{"compound": "B2 NiBe", "method": "r2SCAN, from the Fermi surface", "mean plasma frequency [eV]": 6.59}
{"compound": "(100) Fe2Mo3O12 surface", "space_group": "Ia-3d", "method": "the study of adsorption in HSE06+D4 (starting from r2SCAN's structures)", "adsorption energy of OH by HSE06+D4 [eV]": 2.00}
{"compound": "Rb2Mg17Te18", "space_group": "P-4m2", "method": "HSE06", "theoretical band gap [eV]": 2.65}
{"compound": "ZnAl2O4 spinel", "space_group": "Fd-3m", "method": "r2SCAN+rVV10", "volume [Å³ per atom]": 9.4, "lab value": "volume = 9.44 Å³/atom (diffraction)"}